DFT results

* rhombohedral TiGaF$_{6}$ (space group R-3, no. 148), Co$_{Ti}$, site fraction 1/4: r²SCAN lattice parameter a 5.049 Å, c-axis lattice parameter 13.42 Å, ⟨d⟩ from the doped site to its 6 NNs 2.032 Å, volumetric strain based on volume per atom -0.642 %
* rhombohedral Co$_{2}$PdNi$_{4}$ (space group R3m, no. 160): PBEsol lattice parameter a 2.515 Å, c-axis lattice parameter 42.67 Å, D$_{calc}$ 9.786 g/cc, mean nearest-neighbor separation 2.448 Å, shortest nearest-neighbor distance 2.422 Å
* orthorhombic Ba$_{4}$Au$_{3}$Zn (space group Pmm2, no. 25), In$_{Zn}$, site fraction 1/4: r²SCAN lattice parameter a 4.574 Å, unit-cell parameter b 4.921 Å, c-axis lattice parameter 12.29 Å, ⟨d⟩ from the doped site to its 2 NNs 3.016 Å, volumetric strain based on volume per atom 0.959 %
* LaSn (space group Cmcm): r²SCAN lattice parameter a 4.834 Å, unit-cell parameter b 12.01 Å, c-axis lattice parameter 4.448 Å, D$_{calc}$ 6.625 g/cc, mean nearest-neighbor separation 3.187 Å, shortest nearest-neighbor distance 3.042 Å; vs experiment: a = 4.763, b = 11.911, c = 4.409 Å (single crystal, single-crystal X-ray diffraction, on the paper's own axes)
* Cs2Ni3S4 (space group Fmmm): PBEsol lattice parameter a 5.846 Å, unit-cell parameter b 9.952 Å, c-axis lattice parameter 14.53 Å, D$_{calc}$ 4.479 g/cc, mean nearest-neighbor separation 2.462 Å, mean interatomic distance between nickel and its 4 nearest neighbouring atoms 2.186 Å; vs experiment: a = 5.934 Å (on the paper's own axes)
* tetragonal AgIn$_{4}$AlTe$_{8}$ (space group P-42m, no. 111), I$_{Te}$ (next to 1 Al and 2 In), doped with 12.5% iodine: r²SCAN lattice parameter a 6.368 Å, c-axis lattice parameter 12.57 Å, ⟨d⟩ from the doped site to its 3 NNs 3.016 Å, volumetric strain based on volume per atom 2.919 %
* monoclinic Ag$_{2}$CdSnS$_{3}$Se (space group Cm, no. 8): HSE06 lattice parameter a 8.265 Å, unit-cell parameter b 8.162 Å, c-axis lattice parameter 7.324 Å, D$_{calc}$ 5.050 g/cc, mean nearest-neighbor separation 2.485 Å, β (conventional cell) 124.1 deg
* tetragonal LaSnSe (space group I4/mmm, no. 139): r²SCAN lattice parameter a 4.219 Å, c-axis lattice parameter 19.32 Å
* monoclinic Hg$_{2}$AsCl$_{2}$ (space group C2/m, no. 12): r²SCAN lattice parameter a 14.10 Å, unit-cell parameter b 8.300 Å, c-axis lattice parameter 8.995 Å
* tetragonal Ti$_{2}$MnFeRh$_{2}$Al$_{2}$ (space group P-4m2, no. 115): r²SCAN lattice parameter a 4.222 Å, c-axis lattice parameter 5.930 Å
* cubic YMnNi$_{4}$ (space group F-43m, no. 216), Sr$_{Y}$, site fraction 1/4: r²SCAN lattice parameter a 6.925 Å, ⟨d⟩ from the doped site to its 16 NNs 2.953 Å, volumetric strain based on volume per atom 1.601 %
* Sn4GeSi9 (space group Cm): r²SCAN lattice parameter a 7.039 Å, unit-cell parameter b 4.064 Å, c-axis lattice parameter 23.70 Å